CaCu₃S₃ in No. 148; r²SCAN; net spin moment: 0.00 μ_B/atom
Ba4InSbO8 in Cmmm; r2SCAN+rVV10; net spin moment: 0.00 μ_B/atom
TiNbN₂ in No. 123; r2SCAN+rVV10; net spin moment: 0.00 μ_B/atom
aluminum arsenate (AlAsO₄) in No. 82; r2SCAN+rVV10; net spin moment: 0.00 μ_B/atom
LaYPd₄ in No. 63; r²SCAN; net spin moment: 0.00 μ_B/atom
Ba₄In₂Te₂S₅ in No. 127; r²SCAN; net spin moment: 0.00 μ_B/atom
tin (Sn) in No. 225; r²SCAN; net spin moment: 0.00 μ_B/atom
discandium carbide (Sc₂C) in No. 164; r2SCAN+rVV10; net spin moment: 0.00 μ_B/atom
Ni₅Pt in No. 65; r²SCAN; net spin moment: 0.71 μ_B/atom
Mg₃₂WPt₁₆Sn₁₅ in No. 42; r²SCAN; net spin moment: 0.05 μ_B/atom
Fe₄CoSiB₂ in No. 140; r²SCAN; net spin moment: 1.27 μ_B/atom; vs experimental value: Fe4CoSiB2 (alloy, tetragonal Cr5B3 type, I4/mcm): saturation moment per atom = 0.905 μB (5 K, SQUID magnetometry)
Sr₂Cu₂CoO₂S₂ in No. 139; HSE; net spin moment: 0.00 μ_B/atom
PtAg₂Se in No. 63; r²SCAN; net spin moment: 0.00 μ_B/atom
Rb₂SrNb₂O₇ in No. 42; r²SCAN; net spin moment: 0.00 μ_B/atom
LiGeBO₄ in No. 82; r²SCAN; net spin moment: 0.00 μ_B/atom
Ni₄CuZn₃ in No. 139; r²SCAN; net spin moment: 0.00 μ_B/atom
niobium(V) oxide (Nb₂O₅) in No. 63; HSE; net spin moment: 0.00 μ_B/atom
zircon-type NbBO₄; HSE; net spin moment: 0.00 μ_B/atom
Ag₁₆Hg₇Sn₈TaSe₃₂ in No. 8; r2SCAN+rVV10; net spin moment: 0.00 μ_B/atom
Ca₂ZrO₄ in No. 55; r2SCAN+rVV10; net spin moment: 0.00 μ_B/atom
D019 MgCd3 in P63/mmc; r²SCAN; net spin moment: 0.00 μ_B/atom
β-germanium diselenide in No. 14; HSE06+D3; net spin moment: 0.00 μ_B/atom
ScRh2Sb in Fm-3m; r²SCAN; net spin moment: 0.00 μ_B/atom
Ti₂ZnGa in No. 123; r²SCAN; net spin moment: 0.00 μ_B/atom
ZrTaNi₆ in No. 187; r²SCAN; net spin moment: 0.00 μ_B/atom
BaMg₃Pb₉ in No. 12; r²SCAN; net spin moment: 0.00 μ_B/atom
Ho₂Rh₃In in No. 164; r²SCAN (remark: 4f moments left out); net spin moment: 0.00 μ_B/atom
Sr₁₆MgCo₇Nb₈O₄₈ in No. 148; r2SCAN+U (remark: the magnetic order is undecided); net spin moment: 0.01 μ_B/atom
In2S3 in R-3c; r2SCAN+rVV10; net spin moment: 0.00 μ_B/atom
zinc-blende gallium phosphide; r²SCAN; net spin moment: 0.00 μ_B/atom
As₂TeSe₆ in No. 12; r2SCAN+D4; net spin moment: 0.00 μ_B/atom
MgCd₂₄Be₇O₃₂ in No. 8; HSE; net spin moment: 0.00 μ_B/atom